DFT results

trigonal ordered Mg0.25Zn0.75O in P3m1, No. 156; DFT-PBEsol (remark: without LO-TO splitting); highest phonon wavenumber at q = 0 (without LO–TO splitting): 586 cm⁻¹
low quartz (silica); DFT-PBE (remark: without LO-TO splitting); highest phonon wavenumber at q = 0 (without LO–TO splitting): 1138 cm⁻¹; vs expt.: highest zone-centre phonon = 1157 cm⁻¹ (1.5 K, infrared reflectivity fit)
monoclinic V2WTiO8 in Pm, No. 6; SevenNet-l3i5 (machine-learned potential) (remark: without LO-TO splitting); highest phonon wavenumber at q = 0 (without LO–TO splitting): 768 cm⁻¹
cubic Ru2FePb in Fm-3m, No. 225; DFT-PBE (remark: without LO-TO splitting); highest phonon wavenumber at q = 0 (without LO–TO splitting): 180 cm⁻¹
PbSrTi2O6 in Amm2, on the lattice of BaSrTi2O6; DFT-r2SCAN (remark: without LO-TO splitting); highest phonon wavenumber at q = 0 (without LO–TO splitting): 701 cm⁻¹
tetragonal MgNb2Se6 in P42/mnm, No. 136; SevenNet-0 (machine-learned potential) (remark: without LO-TO splitting); highest phonon wavenumber at q = 0 (without LO–TO splitting): 246 cm⁻¹
B2NP in R3m, -2% biaxial strain in the (0001) plane; DFT-PBE (remark: without LO-TO splitting); highest phonon wavenumber at q = 0 (without LO–TO splitting): 986 cm⁻¹
monoclinic ordered Si0.5Ge0.5 in P21/m, No. 11, +2.4% biaxial strain in the (001) plane, other dimensions held; GFN1-xTB (tight binding) (remark: without LO-TO splitting); highest phonon wavenumber at q = 0 (without LO–TO splitting): 382 cm⁻¹; vs expt.: Si0.5Ge0.5 (diamond-type random alloy, Fd-3m): highest zone-centre phonon = 490 cm⁻¹ (film, 300 K, Raman scattering)